InGaPAs (P3m1) / hybrid DFT (HSE06) / calculated direct band gap 0.820 eV
Mg2Cd3Te5 (I-4m2) / hybrid DFT (HSE06) / calculated direct band gap 2.146 eV [observed: Cd0.6Mg0.4Te (alloy, F-43m): band gap 2.35 eV (film, 5 K)]
chalcostibite copper antimony disulfide, uniaxial [100] strain of +3.6%, laterally clamped / TPSSh / calculated direct band gap 1.444 eV [observed: unstrained CuSbS2 (Pnma): smallest direct gap 1.45 eV (powder, diffuse reflectance)]
AgCNSe (Pnnm), keeping the AgCNS lattice / hybrid DFT (HSE06) / calculated direct band gap 3.111 eV
Mg2SeTe (P3m1), biaxially strained by -0.5% in the (0001) plane / GW (G0W0 from PBEsol) / calculated direct band gap 3.014 eV
RbIrSe2 (R-3m) / GAM / calculated direct band gap 1.133 eV
Bi3SbS3Te3 (Pm), uniaxial [010] strain of -2.4%, laterally clamped / HSE06+D3(BJ) / calculated direct band gap 0.828 eV
B3PAsSb (P3m1), -1.6% [0001] uniaxial strain / sX-LDA / calculated direct band gap 1.802 eV